Simulation summary

monoclinic ordered W0.6Mo0.4N (Cm); LDA (remark: doubtful: it includes the strain energy of another functional's geometry); heat of formation -0.61 eV atom⁻¹
Ru3Ga (Fm-3m); LDA (remark: doubtful: it includes the strain energy of another functional's geometry); heat of formation 0.17 eV atom⁻¹
monoclinic C10Br8 (P21/c); r2SCAN+D3(BJ); conduction-band effective mass 1.66 m_0
monoclinic C6HBr2N3O6 (C2); HSE06+D3; a 10.26 angstrom; lattice parameter b 8.083 angstrom; c lattice constant 6.350 angstrom; density 2.365 g/cm³; mean distance to the closest neighbouring atom 1.321 angstrom; lattice angle β of the conventional cell 98.57 degrees; vs expt.: a = 10.404, b = 8.095, c = 6.319 Å (296.2 K, X-ray diffraction, on the paper's own axes)
orthorhombic LaAuO3 (Ama2), constrained to the LaCuO3 lattice; HSE; calculated minimum direct band gap 3.673 eV
SnGeO4 (Cmmm), -2.4% biaxial strain in the (100) plane; TPSS; cell volume per atom 10.5 Å³/atom
Cr2O3 (Immm), spins 120° spiral; PBEsol+U; maximum atom-resolved spin moment 2.445 μ_B; total energy with respect to the solution started from parallel spins -12.36 meV per Cr atom; vs expt.: Cr2O3 (corundum, R-3c): ordered moment 2.76 μB (for Cr)
tetragonal AgZn5 (I4/mcm); PET-MAD-S 1.6 (machine-learned potential); softest optical mode frequency at q = 0 (negative if unstable) -42.25 1/cm
hexagonal V4ZnC2As (P-6m2); PET-OMat-S (machine-learned potential); softest optical mode frequency at q = 0 (negative if unstable) 100.2 1/cm
MnFe8Co3Pd4 (P4mm); TM; DOS within ~0.4 eV of EF 0.806 states/eV per atom; spin polarisation near the Fermi level -40.87 %; maximum atom-resolved spin moment 2.984 μ_B
tetragonal Cs2AgCuBr6 (I4/mmm); vdW-DF-cx; cell volume per atom 29.9 Å³/atom
hexagonal krypton (Kr) (P63/mmc), uniaxial [1-100] strain of -1%; r²SCAN; conduction-band effective mass 0.52 m_0; vs expt.: unstrained Kr (solid, Fm-3m): electron mass 0.5 m_e (from Wannier series of methyl iodide impurity, impurity absorption spectra)
Sn5STe4 (Imm2), at 8 GPa; GGA-PBEsol; cell volume per atom 26.1 Å³/atom
orthorhombic Pd4NiAgSn2 (Pmmm); HISS; calculated band gap Eg 0.00 eV
WMoO6 (P3m1); GGA-PBEsol; calculated minimum direct band gap 1.875 eV
monoclinic ordered Ge0.8Si0.2C (Cm), uniaxial [010] strain of +1%; WC (remark: doubtful); DOS within ~0.2 eV of EF 0.103 states/eV per atom
tetragonal Na2AlH5 (P4/mmm); AM05; cell volume per atom 12.5 Å³/atom
tetragonal K2HgSnSe4 (I-42m); HLE16; calculated band gap Eg 2.02 eV; vs expt.: K2HgSnSe4 (tetragonal): band gap 2.01 eV
monoclinic Mg4CdHgSn2Se8 (Pm); PET-MAD-S 1.6 (machine-learned potential) (remark: without LO-TO splitting); highest phonon wavenumber at q = 0 (without LO–TO splitting) 314 1/cm
hexagonal MoAl5 (P6322); LDA (remark: doubtful: it includes the strain energy of another functional's geometry); heat of formation -0.25 eV atom⁻¹
trigonal SrRhO6I (P312); CAM-B3LYP; calculated band gap Eg 6.78 eV
rhombohedral SnGe3Si10 (R3m), (0001) in-plane biaxial strain of -1%; r²SCAN; a 3.887 angstrom; c lattice constant 67.98 angstrom; density 3.458 g/cm³; mean distance to the closest neighbouring atom 2.379 angstrom; smallest first-neighbour distance of germanium 2.377 angstrom; first-shell Ge bond distance (max.) 2.520 angstrom
cubic PoSe3 (Im-3m), (001) in-plane biaxial strain of +0.75%; r2SCAN+SOC; DOS within ~0.2 eV of EF 0.522 states/eV per atom; Fermi velocity averaged over the Fermi surface 11.31 10⁵ m/s
monoclinic AlGa3Sn4Se4 (Pm); r2SCAN+rVV10; DOS within ~0.4 eV of EF 0.206 states/eV per atom